Computed values

(010)-oriented ScHf$_{5}$C$_{6}$ surface (#12), 9.8 Å film
functional: r2SCAN meta-GGA
work function Φ: 3.71 eV

(001)-oriented BaCaPt surface (#129), 16.1 Å film
functional: r²SCAN+SOC
work function Φ: 2.53 eV

(001)-oriented La$_{2}$Rh$_{2}$Zn surface (#15), 7.7 Å film
functional: optB88-vdW
work function Φ: 3.16 eV

(100)-oriented ThRuSi$_{3}$ surface (#107), 8.4 Å film
functional: DFT (PBEsol)
work function Φ: 4.10 eV

Ti6PtGe2 (P-62m), (10-10) surface, 6.2 Å film
functional: r²SCAN+SOC
work function Φ: 4.13 eV

(010)-oriented CN surface (#58), 13.2 Å film
functional: r2SCAN meta-GGA
remark: doubtful
work function Φ: 4.45 eV

V3Ga2 (P4/mbm), (100) surface, 6.5 Å film
functional: DFT (PBEsol)
work function Φ: 4.43 eV

(110)-oriented Ti$_{2}$TaGe surface (#123), 9.4 Å film
functional: r2SCAN meta-GGA
work function Φ: 4.51 eV

(11-20)-oriented SrCuP surface (#187), 14.1 Å film
functional: r²SCAN+SOC
work function Φ: 2.94 eV

(100)-oriented YCuAs$_{2}$ surface (#139), 7.7 Å film
functional: DFT (PBEsol)
work function Φ: 4.47 eV

Ir3Zn (P-6m2), (11-20) surface, 8.2 Å film
functional: HSE06 hybrid DFT
work function Φ: 4.63 eV

AgCuAl3 (P-3m1), (11-20) surface, 8.4 Å film
functional: DFT (PBEsol)
work function Φ: 4.49 eV

(001)-oriented Ta$_{5}$Ru$_{6}$Ni surface (#71), 19.1 Å film
functional: BEEF-vdW
work function Φ: 4.86 eV

CaZnIn$_{4}$, (110)-oriented film, about 13 Å thick (on the ordered crystal's own axes), with Li for the outermost Ca
functional: DFT (PBEsol)
work function Φ: 4.00 eV

MoNi$_{2}$, (001)-oriented film, about 11 Å thick, with Pt for the outermost Ni
functional: SG4
work function Φ: 4.66 eV

(010)-oriented InAuNiSn surface (#12), 6.2 Å film
functional: SOGGA
work function Φ: 4.39 eV

VFeGa, (110)-oriented film, about 10 Å thick, with Al for the outermost Ga
functional: r2SCAN meta-GGA
remark: doubtful
work function Φ: 4.62 eV

(110)-oriented MgYScAl surface (#216), 5.0 Å film
functional: DFT (PBEsol)
work function Φ: 3.67 eV

PtCu3 (I4/mmm), (100) surface, 5.6 Å film
functional: GAM
work function Φ: 4.59 eV

karelianite (V$_{2}$O$_{3}$), (10-11) slab, 7.9 Å film
functional: vdW-DF-cx
remark: doubtful
work function Φ: 4.24 eV
lab value: V2O3 (R-3c): work function 4.9 eV (photoemission spectroscopy)

(10-11)-oriented α-Ti surface (#194), 6.6 Å film
functional: DFT (PBEsol)
work function Φ: 4.02 eV
lab value: Ti (P63/mmc): work function 4.14 eV (mean of literature values, contact potential)

ZrTiSn, (001) film, about 8 Å thick (on the ordered crystal's own axes), with Si for the outermost Sn
functional: r2SCAN meta-GGA
work function Φ: 3.41 eV

BaAu3Si (I4mm), (100) surface, 9.3 Å film
functional: r2SCAN meta-GGA
work function Φ: 3.52 eV

Y2C electride (R-3m), (11-20) surface, 5.3 Å film
functional: SG4
work function Φ: 2.84 eV
lab value: Y2C (R-3m): work function 2.9 eV (polycrystal, photoelectron spectroscopy)